Computed values

revTPSS predicts that hexagonal C₇Mo₆W [P-6m2, No. 187] (4 GPa) has an electronic DOS in a window of about ±0.4 eV centered on the Fermi energy of 0.207 states/eV per atom.

r²SCAN gives cubic gold dioxide [Fd-3m, No. 227] (remark: doubtful) an electronic DOS in a window of about ±0.4 eV centered on the Fermi energy of 0.854 states/eV per atom.

PBEsol gives Ti3Mo3Al2C4 [P-3m1] (at 12 GPa) (remark: doubtful: the average over energy may be far from the value at the Fermi level itself, and can even change the other way) an electronic DOS in a window of about ±0.4 eV centered on the Fermi energy of 0.419 states/eV per atom.

PBEsol gives orthorhombic C₃Ge₄Si₇ [Imm2, No. 44] (2.5 GPa) an electronic DOS in a window of about ±0.4 eV centered on the Fermi energy of 0.125 states/eV per atom.

PBEsol predicts that orthorhombic NbO₈Ta₂V [Cmmm, No. 65] (biaxially strained by -3% in the (010) plane) has an electronic DOS in a window of about ±0.4 eV centered on the Fermi energy of 0.442 states/eV per atom, a spin polarisation near the Fermi level of 24.68 %, a maximum local spin moment of 1.837 μ_B and a half-trace of the in-plane stress tensor (compression negative) of -18.77 GPa.

PBE predicts that monoclinic AlGa₃In₄N₇Sb [Pm, No. 6] has an electronic DOS in a window of about ±0.4 eV centered on the Fermi energy of 0.075 states/eV per atom.

SCAN predicts that orthorhombic N₂NbZr [Imma, No. 74] has an electronic DOS in a window of about ±0.4 eV centered on the Fermi energy of 0.385 states/eV per atom.

PBE predicts that monoclinic CrMo₅N₈W₂ [Pm, No. 6] (-3% uniaxial deformation along [010], cell otherwise fixed) has an electronic DOS in a window of about ±0.4 eV centered on the Fermi energy of 0.415 states/eV per atom.

AM05 gives orthorhombic Fe₃Mo₃Si₆Zr [Cmm2, No. 35] (remark: not the ground state) an electronic DOS in a window of about ±0.4 eV centered on the Fermi energy of 0.692 states/eV per atom, a spin polarisation near the Fermi level of -15.44 % and a maximum local spin moment of 1.961 μ_B.

TPSS gives orthorhombic HfNbO₈Ti₂ [Cmmm, No. 65] (remark: doubtful) an electronic DOS in a window of about ±0.4 eV centered on the Fermi energy of 0.318 states/eV per atom and a spin polarisation near the Fermi level of 52.07 %.

optB88-vdW gives orthorhombic MoNbSe₈W₂ [Imm2, No. 44] (biaxially strained by +2.25% in the (010) plane) (remark: doubtful) an electronic DOS in a window of about ±0.4 eV centered on the Fermi energy of 0.273 states/eV per atom.

PBEsol gives monoclinic Co₂FePt [Cm, No. 8] an electronic DOS in a window of about ±0.4 eV centered on the Fermi energy of 1.072 states/eV per atom, a spin polarisation near the Fermi level of -59.94 % and a maximum local spin moment of 2.847 μ_B.

PBEsol predicts that Ru3RhCo2Al6 [Cmmm] has an electronic DOS in a window of about ±0.4 eV centered on the Fermi energy of 0.634 states/eV per atom.

PBEsol predicts that trigonal Li₁₃Sn₅ [P-3m1, No. 164] (-0.8% uniaxial deformation along [1-100]) has an electronic DOS in a window of about ±0.4 eV centered on the Fermi energy of 0.186 states/eV per atom, an E_strained − E_unstrained of 0.245 meV/atom and an axial stress under uniaxial loading (tensile positive) of -0.528 GPa.

PBE gives L12 MnZn₃ [Pm-3m, No. 221] (ferromagnetic) an electronic DOS in a window of about ±0.4 eV centered on the Fermi energy of 0.557 states/eV per atom, a spin polarisation near the Fermi level of -28.61 % and a maximum local spin moment of 2.898 μ_B. Experimentally, MnZn3 (α) has an ordered moment of 2.5 μB (for Mn, neutron diffraction).

PBEsol gives orthorhombic P₂SrV [Cmce, No. 64] an electronic DOS in a window of about ±0.4 eV centered on the Fermi energy of 0.597 states/eV per atom.

WC gives orthorhombic Ge₄Ni₃Pt [Pmc2₁, No. 26] an electronic DOS in a window of about ±0.4 eV centered on the Fermi energy of 0.314 states/eV per atom.

r2SCAN+rVV10 gives monoclinic ordered W₀.₅Mo₀.₅Se₀.₇₅Te₁.₂₅ [Pm, No. 6] (biaxially strained by +1.5% in the (001) plane) an electronic DOS in a window of about ±0.4 eV centered on the Fermi energy of 0.270 states/eV per atom.

PBE predicts that rhombohedral C₅Ti₈ [R-3m, No. 166] (16 GPa) has an electronic DOS in a window of about ±0.4 eV centered on the Fermi energy of 0.476 states/eV per atom.

PBEsol gives hexagonal Ge₆Mn₃Nb₃Y [P6mm, No. 183] (biaxially strained by +0.8% in the (0001) plane) an electronic DOS in a window of about ±0.4 eV centered on the Fermi energy of 0.506 states/eV per atom, a spin polarisation near the Fermi level of 8.99 %, a maximum local spin moment of 2.045 μ_B, an E_strained − E_unstrained of 1.831 meV/atom and a half-trace of the in-plane stress tensor (compression negative) of 2.245 GPa.

TPSS gives tetragonal ClMn₂P [P4mm, No. 99] (remark: doubtful) an electronic DOS in a window of about ±0.4 eV centered on the Fermi energy of 0.293 states/eV per atom.

PBE gives trigonal ordered W₀.₅Mo₀.₅N [P3m1, No. 156] (biaxially strained by -1% in the (0001) plane) an electronic DOS in a window of about ±0.4 eV centered on the Fermi energy of 0.403 states/eV per atom, an E_strained − E_unstrained of 3.946 meV/atom and a half-trace of the in-plane stress tensor (compression negative) of -6.492 GPa.

PBE gives orthorhombic InMnO₃ [Pnma, No. 62] an electronic DOS in a window of about ±0.4 eV centered on the Fermi energy of 0.201 states/eV per atom, a spin polarisation near the Fermi level of 61.39 % and a maximum local spin moment of 3.657 μ_B. When InMnO3 (hexagonal manganite, P63cm) is measured, the ordered moment is 3.25 μB (for Mn, 1.5 K, neutron powder diffraction).

optB86b-vdW predicts that β-pyrochlore CsO₆W₂ has an electronic DOS in a window of about ±0.4 eV centered on the Fermi energy of 0.506 states/eV per atom.